Calculated properties

With PET-OMat-S (machine-learned potential), we obtain for Ba3Sc2Cr2As2O5 (space group I4/mmm) (-3% biaxial strain in the (100) plane) a V/N of 17.5 A^3/atom.
Calculations on F6MnTl2 (space group P-3m1, No. 164) with AM05 (remark: doubtful) yield an electron effective mass of 4.79 m_0.
Calculations on La2Y4Li5Au (space group I4/mmm) with vdW-DF2 yield an average DOS within approximately ±0.4 eV of the Fermi level of 1.139 states/eV per atom.
With revTPSS, we obtain for Mo2PtS6 (space group P-3m1, No. 164) (remark: doubtful: it includes the strain energy of another functional's geometry) a formation energy of -0.44 eV per atom.
With DFT (PBEsol), we obtain for Pb4Pd (space group Ccce, No. 68) (with the lattice vectors of PdSn4) an average nearest-neighbour interatomic distance of 2.758 Å and a ⟨d⟩ from the Pb site to its 2 NNs of 2.794 Å.
Calculations on hydrogen bromide phase III (space group Cmc21, No. 36) ((001) plane strained biaxially by -1.2%) with DFT (LDA) yield a calculated lowest direct bandgap of 4.212 eV.
When unstrained TiO2 (I41/amd) is measured, the volume is 12.01 Å³/atom (diffraction). Calculations on anatase (titania) (-1% strain applied along the [100] axis) with rigid-ion Morse (force field) yield a V/N of 11.4 A^3/atom.
Calculations on CaHfN2 (space group I41/amd, No. 141) with hybrid DFT (HSE06) yield a calculated band-gap energy of 1.08 eV.